First-principles data

Q: What does GGA-PBEsol give for CsRb2Bi (space group Fm-3m) (remark: without LO-TO splitting)?
A: The highest-frequency Γ mode without LO–TO splitting is 71 cm^-1.

Q: What does PET-OMAD-S (machine-learned potential) give for Mg₂Cd₂HgSeTe₄ (space group Cm)?
A: The arithmetic mean of the Voigt and Reuss shear moduli is 12.01 GPa, the modulus of elasticity (Hill average) is 32.67 GPa, the highest phonon frequency at q = 0 for the cell used in the calculation is 273.2 cm^-1, the E_mix (ref. Cd₄HgSeTe₄ and Mg₄HgSeTe₄, both Imm2) is 2.525 meV atom⁻¹, the isotropic Poisson ratio (VRH) is 0.361 and the polycrystalline P-wave velocity is 3.190 km s⁻¹.

Q: What does r²SCAN give for Sc₃YO₆ (space group P3m1)?
A: The computed E_gap is 3.9 eV.

Q: What does EV93 give for RbSr₂O₆At (space group R-3)?
A: The conduction-band effective mass is 0.86 m_e.

Task: estimate the BLYP result for LaAg₂Si₂ (space group Fmmm).
Answer: atomic volume 21 Å³ per atom
Measurements on LaAg2Si2 (I4/mmm) find a volume of 19.63 Å³/atom (diffraction).

Task: estimate the r²SCAN+SOC result for PbZn₃S₂Te₂ (space group R3m) (remark: doubtful: it includes the strain energy of another functional's geometry).
Answer: heat of formation -0.6 eV atom⁻¹

Task: estimate the LDA result for Pd₃Ni₃GeSi₂ (space group P-6) (remark: doubtful: it includes the strain energy of another functional's geometry).
Answer: heat of formation -0.6 eV atom⁻¹

Q: What does GGA-PBEsol give for MoNiAl₂ (space group P4mm) (remark: without LO-TO splitting)?
A: The highest-frequency Γ mode without LO–TO splitting is 318 cm^-1.

Task: estimate the PET-MAD-S 1.6 (machine-learned potential) result for K₂MgZrS₄ (space group P2/m).
Answer: arithmetic mean of the Voigt and Reuss shear moduli 31.33 GPa, modulus of elasticity (Hill average) 77.89 GPa, isotropic Poisson ratio (VRH) 0.243, polycrystalline P-wave velocity 5.641 km s⁻¹, v_t (polycrystal) 3.286 km s⁻¹ and Debye temperature Θ_D from the average sound velocity 381.4 K

Q: What does MACE-MPA-0 (machine-learned potential) give for Hf₃TaPd₂Si₄ (space group Cm)?
A: The heat of formation is -0.8 eV atom⁻¹.

Q: What does r²SCAN give for MgCN₂ (space group R-3m) (+1.5% equibiaxial strain in (0001))?
A: The atomic volume is 11 Å³ per atom.

Q: What does r²SCAN give for TiTaC₂ (space group P-3m1)?
A: The intrinsic resistivity at 300 K is 28 μΩ cm.